pyrope garnet Mg3Al2Si3O12: theory against experiment

Density
- calculated, DFT-r2SCAN: 3.57 g/cm³
- experiment: 3.6 g/cm³ (pyrope)
- experiment: 3.58 g/cm³ (pyrope garnet, from specific gravity)
- experiment: 3.56 g/cm³ (garnet, given as specific gravity)
- experiment: 3.582 g/cm³ (pyrope, single crystal, at 1 atm)

C44
- calculated, DFT-HSE06: 88.8 GPa
- calculated, revPBE: 77 GPa
- calculated, DFT-PBEsol: 87.2 GPa
- calculated, r2SCAN0: 97.6 GPa
- calculated, vdW-DF-cx: 88.7 GPa
- calculated, DFT (LDA): 91.1 GPa
- calculated, DFT-r2SCAN: 93 GPa
- calculated, HSEsol: 94.3 GPa
- calculated, rVV10: 82.3 GPa
- calculated, rev-vdW-DF2: 86 GPa
- calculated, DFT-PBE: 80.7 GPa
- calculated, PBE0: 89.5 GPa
- calculated, optB86b-vdW: 87.5 GPa
- calculated, vdW-DF3-opt2: 86.8 GPa
- experiment: 91.6 GPa (pyrope, garnet, single crystal, 298 K)

C12
- calculated, DFT-PBEsol: 107 GPa
- calculated, revPBE+D3: 105 GPa
- calculated, optB86b-vdW: 105 GPa
- calculated, DFT-PBE: 100 GPa
- calculated, LAK: 111 GPa
- calculated, r2SCAN+D4: 114 GPa
- calculated, BEEF-vdW: 102 GPa
- calculated, DFT-HSE06: 111 GPa
- calculated, AM05: 103 GPa
- calculated, HSEsol: 116 GPa
- calculated, PBE0: 111 GPa
- calculated, rVV10: 103 GPa
- calculated, DFT-r2SCAN: 112 GPa
- calculated, DFT (LDA): 115 GPa
- experiment: 111 GPa (pyrope, single crystal, 298 K, adiabatic)
- experiment: 117 GPa (pyrope, garnet, single crystal, 298 K)

C11
- calculated, RPBE: 248 GPa
- calculated, DFT-PBEsol: 285 GPa
- calculated, BEEF-vdW: 277 GPa
- calculated, DFT (LDA): 304 GPa
- calculated, DFT-PBE: 267 GPa
- calculated, DFT-r2SCAN: 302 GPa
- calculated, r2SCAN0: 318 GPa
- calculated, DFT-HSE06: 295 GPa
- calculated, BLYP: 244 GPa
- calculated, r2SCAN+D4: 307 GPa
- calculated, PBE+D3: 285 GPa
- calculated, AM05: 278 GPa
- calculated, optB88-vdW: 283 GPa
- calculated, r2SCAN+rVV10: 308 GPa
- experiment: 296.2 GPa (pyrope, garnet, single crystal, 298 K)
- experiment: 296 GPa (pyrope, single crystal, 298 K, adiabatic)
- experiment: 295 GPa (pyrope, garnet, single crystal, 298 K)

Band gap
- calculated, BEEF-vdW: 5.17 eV
- calculated, revTPSS: 5.13 eV
- calculated, r2SCAN0: 8.54 eV
- calculated, PBE0: 7.83 eV
- calculated, DFT-HSE06: 7.06 eV
- calculated, DFT-PBE: 4.95 eV
- calculated, CAM-B3LYP, on the r2SCAN structure: 10.46 eV
- calculated, r2SCANh: 7.03 eV
- calculated, DFT-r2SCAN: 6.04 eV
- calculated, evGW0, on the r2SCAN structure: 8.97 eV
- calculated, DFT (LDA): 5.33 eV
- calculated, G0W0@PBE, on the r2SCAN structure: 8.23 eV
- calculated, B3LYP, on the r2SCAN structure: 7.52 eV
- calculated, DFT-PBEsol: 5.03 eV
- experiment: 8.7 eV (pyrope, 300 K, normal-incidence specular reflectance)

Debye temperature
- calculated, DFT-r2SCAN: 805 K
- experiment: 789 K (single crystal, from elastic constants, mean sound speed from measured single-crystal elastic constants)
- experiment: 788 K (298 K, from elastic constants)